Computed values

a monoclinic MnBSi(010) slab (P21/m, no. 11) (slab thickness = 4.3 Å) was studied in PBEsol+SOC, where its magnetic moment equals 0.44 μB per atom.
tetragonal intermetallic ScTa2VRu4 (P4/mmm, no. 123) was studied in rMS-RPBEl, where its magnetic moment equals 0.22 μB per atom.
A (001) film of CeTeCl (about 8 Å thick, with S for the outermost Te) was studied in HSE12s, where its magnetic moment equals 0.33 μB per atom.
monoclinic MgMnBi2S4Br2 (C2/m, no. 12) was studied in TASK (remark: not the ground state), where its magnetic moment equals 0.50 μB per atom.
Within PBEsol, a tetragonal intermetallic Fe2PtPdNi2(101) slab (P4/mmm, no. 123) (slab thickness = 10.2 Å) is found to have a magnetic moment of 1.30 μB per atom.
Within PBEsol+SOC, rhombohedral intermetallic TiPt2Al4 (R-3m, no. 166) is found to have a magnetic moment of 0.10 μB per atom.
a hexagonal intermetallic UPt3(0001) slab (P63/mmc, no. 194) (slab thickness = 5.0 Å) was studied in HSE06, where its magnetic moment equals 0.52 μB per atom.
Within N12, the (11-20) surface of UAuSn (P63/mmc) (10.0 Å film) is found to have a magnetic moment of 1.04 μB per atom.
orthorhombic cerium monosilicide (Pnma, no. 62) was studied in r2SCAN+SOC, where its magnetic moment equals 0.51 μB per atom. In experiments on it, the saturation moment per atom is 0.875 μB (orthorhombic FeB-type, single crystal).
The (010) surface of Ba2CoN2 (C2/m) (8.4 Å film) was studied in vdW-DF-cx, where its magnetic moment equals 0.24 μB per atom.
orthorhombic intermetallic TiMn2Pt3 (Cmmm, no. 65) was studied in PBEsol (remark: not the ground state), where its magnetic moment equals 1.16 μB per atom.
Within HSE06, rhombohedral intermetallic Zr2VCu3 (R-3m, no. 166) is found to have a magnetic moment of 0.16 μB per atom.
a tetragonal magnesium copper oxide Mg4CuO5(110) slab (I4/mmm, no. 139) (slab thickness = 8.4 Å) was studied in PBEsol, where its magnetic moment equals 0.06 μB per atom.
Within HSEsol, a tetragonal intermetallic Co2Pd2Ni(110) slab (I4mm, no. 107) (slab thickness = 5.5 Å) is found to have a magnetic moment of 1.12 μB per atom.
Within BEEF-vdW, cubic Co6BSnPb (F-43m, no. 216) is found to have a magnetic moment of 0.36 μB per atom.
Within PBEsol+SOC, a film with its surfaces parallel to the (001) planes of Cr2TeO6 (around 9 angstroms thick, outermost oxygen swapped out for sulfur) is found to have a magnetic moment of 0.44 μB per atom.
Within LDA, PuCu2Si2 (I4/mmm) (remark: not the ground state) is found to have a magnetic moment of 1.01 μB per atom.
Within r2SCAN, a tetragonal strontium iron cobalt silicide SrFeCoSi2(100) slab (I-4m2, no. 119) (slab thickness = 7.9 Å) is found to have a magnetic moment of 0.56 μB per atom.
The (100) surface of Sr2CoPtO6 (I4/m) (7.9 Å film) was studied in HISS, where its magnetic moment equals 0.37 μB per atom.
A sheet of CrSeI (Pmmn) (2 layers) was studied in HSE06, where its magnetic moment equals 1.00 μB per atom.
beta-nickel pyrophosphate was studied in r2SCAN+rVV10 (remark: not the ground state), where its magnetic moment equals 0.36 μB per atom.
B2 ZrCo (Pm-3m) was studied in PBEsol+SOC (remark: not the ground state), where its magnetic moment equals 0.32 μB per atom.
a tetragonal terbium gold silicide TbAu2Si2(100) slab (I4/mmm, no. 139) (slab thickness = 6.4 Å) was studied in PBEsol, where its magnetic moment equals 1.17 μB per atom.
Within r2SCAN, orthorhombic silver cobalt nickel fluoride AgCo2NiF8 (Cmmm, no. 65) (remark: not the ground state) is found to have a magnetic moment of 0.75 μB per atom.
a rhombohedral magnesium cobalt oxide MgCoO3(0001) slab (R-3, no. 148) (slab thickness = 18.0 Å) was studied in HSE03, where its magnetic moment equals 0.20 μB per atom.
Within r2SCAN, a tetragonal intermetallic FePtCu2(110) slab (P4mm, no. 99) (slab thickness = 3.8 Å) is found to have a magnetic moment of 0.94 μB per atom.
an orthorhombic CaMnOS(100) slab (Cmc21, no. 36) (slab thickness = 5.6 Å) was studied in r2SCAN (remark: not the ground state), where its magnetic moment equals 1.25 μB per atom.
Within r2SCAN, a tetragonal intermetallic Co3CuAl2(110) slab (P4mm, no. 99) (slab thickness = 3.9 Å) is found to have a magnetic moment of 0.81 μB per atom.
monoclinic intermetallic Fe3Co3NiPt (C2/m, no. 12) was studied in N12, where its magnetic moment equals 1.66 μB per atom.
Within LDA, an orthorhombic intermetallic NpPt(010) slab (Cmcm, no. 63) (slab thickness = 5.1 Å) is found to have a magnetic moment of 2.05 μB per atom.
Within N12, Fe2Ni3Cu (P4/mmm) is found to have a magnetic moment of 1.08 μB per atom.
cubic intermetallic MnNiSn (F-43m, no. 216) was studied in PBEsol, where its magnetic moment equals 1.06 μB per atom.